Computed values

DFT-PBEsol gives Sc2HfN (No. 71) (biaxial ε_∥ = +1.2%, (001) plane) (remark: without LO-TO splitting) a highest phonon wavenumber at q = 0 (without LO–TO splitting) of 506 cm⁻¹. hybrid DFT (HSE06) gives TiMoS3Se (No. 8) (keeping the TiZrS3Se lattice) a density of states within about 0.2 eV of the Fermi energy of 0.135 states/eV per atom, a spin polarization near the Fermi level of 99.24 % and a max. atomic spin moment m_s of 1.666 μ_B. r²SCAN+D3(BJ) gives Sr6AgN (No. 12) a density of states within about 0.2 eV of the Fermi energy of 0.750 states/eV per atom. SCAN+rVV10 predicts that sulphur (No. 63) (at 4 GPa) has a volume per atom of 20.4 Å³ per atom. When S (Fddd) at ambient pressure is measured, the volume is 25.76 Å³/atom (298 K, diffraction). PET-MAD-S 1.6 (machine-learned potential) predicts that Na2InScS4 (P-3m1) has a bulk modulus K of 53 GPa. DFT (r2SCAN) predicts that Cd2PdPtH8 (C2/m) has a ρ of 7.406 g/cc, a mean nearest-neighbour distance of 1.709 Å, a lattice parameter a of 8.992 Å, a b of 4.666 Å, a lattice constant c of 6.006 Å and a lattice parameter β (conventional cell) of 108.0 degrees. DFT (r2SCAN) predicts that Hf4ZnC2S (P-6m2) has a density of states within about 0.2 eV of the Fermi energy of 0.429 states/eV per atom. GW (G0W0 from HSE06) gives boron monophosphide (No. 187) (uniaxially strained by -2% along [1-100]) a computed band gap of 1.23 eV. When unstrained BP (zinc blende, F-43m) is measured, the band gap is 2.0 eV. rSCAN gives TaAuAl (No. 107) a volume per atom of 16.5 Å³ per atom. PBEsol+DMFT predicts that V2FePd5 (No. 139) has a highest long-lived on-site d-electron moment in the paramagnetic (PM) phase of 2.791 μ_B and a largest instantaneous d-shell moment m_inst of 2.904 μ_B. DFT (r2SCAN) predicts that InGa3P2Sb2 (No. 38) has a volume per atom of 25.8 Å³ per atom. DFT (r2SCAN) gives SiSn (No. 187) (biaxial ε_∥ = -1%, (0001) plane) a computed band gap of 0.35 eV. SevenNet-l3i5 (machine-learned potential) predicts that BaAg2Ga2 (No. 139) (remark: doubtful: it relaxed to a cell whose proportions differ from the given one's by over 8%) has a polycrystalline shear modulus in the Voigt-Reuss-Hill approximation of 15.36 GPa, a Hill Young's modulus E_H of 41.77 GPa, an elastic stiffness c11 of 74.23 GPa, an elastic stiffness c12 of 27.85 GPa, an elastic stiffness c13 of 44.74 GPa and an elastic stiffness c33 of 65.35 GPa. hybrid DFT (HSE06) gives Ag2SbAlSe4 (No. 82) an average electron effective mass of 0.69 m_0. OFR2 predicts that MgCdZnTe2Se (C2) has a formation energy per atom of -0.70 eV atom⁻¹. DFT-PBEsol gives Hf2N2O (I4/mmm) a one-third of the trace of the high-frequency dielectric tensor of 5.483, a long-wavelength index of refraction (isotropic average) of 2.342 and an extraordinary minus ordinary refractive index of -0.444.